Simulation summary

PET-MAD-S 1.6 (machine-learned potential) predicts that Cu2ZnZrSe4 (I-42m) has a formation energy per atom of -0.76 eV/atom. PBEsol gives ZrNb3Si4 (Pmm2) a D(E) averaged from about 0.2 eV below to about 0.2 eV above E_F of 0.485 states/eV per atom. HSE06@PBE gives YTaO4 (I-4m2) (+2.4% biaxial strain in the (001) plane, other dimensions held) a calculated smallest direct gap of 4.725 eV. As measured, unstrained YTaO4 (C2/c) has a band gap of 5.0 eV (transmittance). PBE predicts that PtAl2 (I4/mmm) (-1% biaxial strain in the (001) plane) has a strain perpendicular to the (001) plane of 0.528 %.